compound  functional  remark  lattice thermal conductivity anisotropy κ$_{max}$/κ$_{min}$ at 300 K (r2SCAN+U, BTE)  lattice thermal conductivity along the least conductive direction at 300 K (BTE, r2SCAN+U) [W/m·K]  orientation-averaged phonon thermal conductivity at T = 300 K from r²SCAN+U Boltzmann transport calculations [W/m·K]  observed
3R-cuprous ferrite  Boltzmann equation in r2SCAN+U  without scattering by spins  1.90  17.14  22.28  thermal conductivity 8.6 W/(m K) (301 K)